First-principles data

Formula  Symmetry  Case  Theory  Remark  Mean atomic volume [Å³/atom]  observed
D023 ZrAl3  -  external pressure of 2.5 GPa  EAM (force field)  -  17.8  ZrAl3 (I4/mmm) at ambient pressure: volume 17.26 Å³/atom (diffraction)
A15 V3Ga  -  -  DFT-PBE  -  13.8  -
CrMoN2  #156  -  PET-OMat-S (machine-learned potential)  -  9.2  -
wurtzite AlSb  -  -  MACE-MPA-0+D3(BJ) (machine-learned potential)  -  28.9  AlSb (F-43m): volume 28.86 Å³/atom (diffraction)
ZnIn  #221  -  PET-MAD-S 1.6 (machine-learned potential)  -  20.2  -
rock-salt CsI  -  +2% equibiaxial strain in (111)  DFT-PBE  -  61.7  unstrained CsI (Pm-3m): volume 47.62 Å³/atom (diffraction)
MoB2  #194  uniaxial strain ∥ [1-100]: +0.75%  DFT-PBEsol  -  9.0  unstrained MoB2 (P6/mmm): volume 8.27 Å³/atom (diffraction)
rutile GeO2  P42/mnm  +1% biaxial strain in the (100) plane  revPBE+D3(BJ)  -  9.6  unstrained GeO2 (P42/mnm): volume 9.21 Å³/atom (diffraction)
TaSi3C4  #156  -  DFT-PBEsol  -  11.3  -
Pd2AuIn  #225  -  vdW-DF-cx  -  16.7  -
Zr2Ti4NbN7  #166  external pressure of 3 GPa  DFT (LDA)  -  9.9  -
monoclinic AlNbO4  #12  uniaxial strain ∥ [100]: -1.2%  MACE-MPA-0 (machine-learned potential)  -  12.3  -
Sn6S3SeTe2  #12  -  DFT-r2SCAN  -  27.7  -
ZrWC2  #25  uniaxial strain ∥ [001]: -1%  DFT-PBE  -  11.9  -
V2TaTiC4  C2/m  -  DFT-PBEsol  -  9.6  -
Ge7Si  P3m1  -2.25% uniaxial strain along [11-20]  DFT-PBEsol  -  22.2  -
MgLaYO4  #107  external pressure of 6 GPa  DFT-PBEsol  -  12.1  -
SnSi4C3Ge2  #160  external pressure of 4.5 GPa  GFN1-xTB (tight binding)  -  15.3  -
ordered RuSn0.25Si0.75  #146  -  DFT-PBEsol  -  14.0  -
BaSrHfTiO6  F-43m  -  SCAN  -  13.1  -
CSi7  #6  -  PET-OMat-S (machine-learned potential)  -  17.5  -
Pb2TiZrO6  #225  -  DFT-r2SCAN  -  13.2  -
Ti3TaCo8  R3m  -  PET-OMat-S (machine-learned potential)  -  12.3  -
MgCu2-type ZrZn2  -  uniaxial strain ∥ [001]: -3%  optB88-vdW  -  16.2  unstrained ZrZn2 (Fd-3m): volume 16.86 Å³/atom (diffraction)
HfTaSe4  P2/m  -2.4% biaxial strain in the (100) plane  PBE+D3(BJ)  -  21.6  -
Sn3Se4Te2  #12  external pressure of 1.5 GPa  DFT-PBE  -  28.1  -
Ga2CuIn  #123  -  vdW-DF-C09  -  17.9  -
CSi3  #156  -  MACE-MPA-0 (machine-learned potential)  -  14.6  -
NiCO3  #167  (10-10)-layered antiferromagnetic order  DFT-PBE  -  9.2  NiCO3 (R-3c): volume 9.05 Å³/atom (diffraction)
Ag3In4Sn  #6  -  DFT-PBEsol  -  22.2  -
GeSb2Te4  #119  -  DFT-PBEsol  -  30.7  -
TbH2  Fm-3m  -  CHGNet 0.3.0 (machine-learned potential)  not the ground state  12.0  volume 12.03 Å³/atom (diffraction)